Task: estimate the r²SCAN+rVV10 result for K2CdO2(010) in Pbcn, No. 60.
Answer: surface formation energy 0.7 J/m^2

Q: What does r²SCAN give for Ag5Al in P-62m, No. 189?
A: The bulk modulus K is 108 GPa.

Task: estimate the r²SCAN+U result for Ni2Np7O16 in I41/amd, No. 141.
Answer: magnetization M 0.8 μB/atom

Q: What does r²SCAN+rVV10 give for Ca5V3O13 in P1, No. 1?
A: The ΔEf is -3.1 eV atom⁻¹.

Task: estimate the r²SCAN+rVV10 result for GeSiTe2Se2 in C2, No. 5.
Answer: ΔEf -0.2 eV atom⁻¹

Q: What does r²SCAN give for AlPO4 in P6, No. 168?
A: The ρ is 1.76 g/cm^3, the energy relative to competing phases is 17 meV atom⁻¹ and the atomization energy per atom is 5.90 eV atom⁻¹.
As measured, AlPO4 (phase not stated) has a density of 2.56 g/cm³ (specific gravity).

Q: What does r²SCAN give for RuAsP in P212121, No. 19?
A: The modulus of rigidity (G) is 134 GPa and the Young's modulus E is 323 GPa.

Q: What does r²SCAN+rVV10 give for alpha-PbO(001) in P4/nmm, No. 129?
A: The ionization potential (semilocal DFT) is 4.28 eV and the electron affinity (semilocal DFT) is 2.90 eV.

Task: estimate the HSE06 result for BSe in P63/mmc.
Answer: calculated smallest direct band-gap energy Eg,dir 3.65 eV and calculated E_gap with SO coupling 2.34 eV

Q: What does r²SCAN give for the (031) surface of Ni3GaAlSi4 in Imm2 (no spin)?
A: The surface formation energy is 1.4 J/m^2.

Q: What does r²SCAN give for tetragonal CdP2(001)?
A: The surface formation energy is 0.5 J/m^2.

Task: estimate the evGW0 result for HgCdZn2Te4 in I-4, No. 82.
Answer: calculated VBM–CBM gap 1.7 eV

Q: What does rev-vdW-DF2 give for BiGe5Se6 in P21/m?
A: The ΔEf is -0.2 eV atom⁻¹.

Q: What does PBEsol give for BaPd2Ga2 in Fddd, No. 70?
A: The volume per atom is 22 Å3/atom.

Task: estimate the r²SCAN result for TaWPt2(112) in I-4m2, No. 119.
Answer: surface formation energy 2.1 J/m^2

Task: estimate the G0W0@r²SCAN result for Bi2In3OF13 in P-1, No. 2 (start: r²SCAN).
Answer: minimum direct G0W0 band gap (r2SCAN starting point) 4.47 eV and direct QP gap minus fundamental QP gap (G_0W_0 from r2SCAN) 0.14 eV

Q: What does r²SCAN+rVV10 give for Na8Au2Te5Cl30 in P-1, No. 2?
A: The ΔEf is -1.2 eV atom⁻¹.

Q: What does r²SCAN+rVV10 give for Bi2O5(21-1) in C2/c, No. 15?
A: The surface formation energy is 0.7 J/m^2.

Task: estimate the r²SCAN result for a neutral vacant Ba site in BaIrTe3 in Pnma, No. 62 (Ba-rich).
Answer: energy of formation 4.4 eV

Q: What does r²SCAN+rVV10 give for Li2Sr2Sn2Te5 in P-3m1, No. 164?
A: The calculated VBM–CBM gap is 1.0 eV.

Q: What does r²SCAN+rVV10 give for Cu2Si2S5 in Cmc21, No. 36?
A: The bulk modulus K is 63 GPa.

Q: What does r²SCAN+rVV10 give for RbY10O10 in I4/mmm, No. 139?
A: The ΔEf is -3.0 eV atom⁻¹.

Q: What does r²SCAN give for ZrPdAs in Pmmn?
A: The volume per atom is 17 Å3/atom.
As measured, ZrPdAs (Pmmn) has a volume of 16.72 Å³/atom (diffraction).

Task: estimate the r²SCAN+D4 result for Ge3Sb2Se6 in P3m1, No. 156.
Answer: volume per atom 26 Å3/atom